Computed values

formula; symmetry; case; functional; theoretical electronic band gap [eV]; lab value
TlAs; F-43m, no. 216; -; DFT-HSE06; 0.00; -
MgLa2GeO6; R-3, no. 148; -; DFT-HSE06; 6.00; -
NaIrIn5; P4/mmm; -; DFT-r2SCAN; 0.00; -
Mg2BaP2; P-3m1, no. 164; -; r2SCAN+rVV10; 1.45; -
VTaO4; I41md, no. 109; -; DFT-HSE06; 2.77; -
AlCuTeSe; Cc, no. 9; -; an optimally tuned hybrid with spin-orbit coupling; 2.31; -
Cd2SeS; R3m, no. 160; -; G0W0 with spin-orbit coupling; 1.79; -
HfKTe2; P-3m1, no. 164; non-spin-polarized; r2SCAN+rVV10; 0.00; -
As4O5Cl2; P21/c, no. 14; -; DD-r2SCANH with spin-orbit coupling; 5.59; -
RbSF5; Pnma, no. 62; -; DD-r2SCANH with spin-orbit coupling; 9.62; -
SrSb; P-62m; -; DFT-HSE06; 0.32; -
IrIn6O12; R-3, no. 148; -; DFT-HSE06; 1.88; -
zincblende zinc telluride; -; -; r2SCAN+rVV10; 1.81; band gap = 2.3 eV (300 K)
In4HgTe3; P2/c, no. 13; -; HSEsol; 0.00; -
HT-clinoenstatite magnesium metasilicate; -; -; DD-r2SCANH; 8.88; MgSiO3 (enstatite, Pbca): band gap = 8.8 eV (300 K, normal-incidence specular reflectance)
ThBa3S7; Imm2, no. 44; -; DFT-HSE06; 2.89; -
TiSrN2; P4/nmm, no. 129; -; HSE06+D3; 1.94; band gap = 1.63 eV (polycrystal, optical absorption edge)
zinc pyroarsenate; C2/m, no. 12; -; DFT-HSE06; 4.16; -
cubic strontium titanate; -; -; r2SCANh; 3.11; band gap = 3.1 eV (perovskite, indirect)
Pd3Hf2P3; Pnma, no. 62; -; DFT-r2SCAN; 0.00; -
silicon monotelluride; R3m, no. 160; -; DFT-HSE06; 0.17; SiTe (amorphous): optical gap = 1.24 eV (mobility edge to mobility edge transition, pump-probe reflectivity)
double perovskite strontium yttrium tantalate; -; -; DFT-HSE06; 5.52; band gap = 4.7 eV (powder, diffuse reflectance)
NaYSe2O6; R3, no. 146; -; DD-r2SCANH with spin-orbit coupling; 6.45; -
alpha-quartz germanium dioxide; P3121, no. 152; -; G0W0 with spin-orbit coupling; 6.78; band gap = 6.6 eV (hexagonal, quartz type)
PtSeS; P3m1, no. 156; -; DFT-HSE06; 0.55; -
AlMg2CuTe4; I-42m, no. 121; -; DFT-r2SCAN; 1.94; -
aluminate sodalite Al6Cd4O12Te; -; -; DFT-HSE06; 3.86; -
In2BaTe4; Cccm, no. 66; -; DD-r2SCANH with spin-orbit coupling; 1.68; -
dimolybdenum carbide; P-31m, no. 162; -; r2SCAN+rVV10; 0.00; MoC0.5 (alloy, β, hexagonal, P63/mmc): band gap = 0 eV (a metal, no gap)
Ba2AsCl; R-3m, no. 166; -; HSEsol; 1.68; -
triclinic CaSi2O5; -; -; DFT-r2SCAN; 5.86; -
Al4CdO7; C2/c, no. 15; -; DD-r2SCANH with spin-orbit coupling; 7.06; -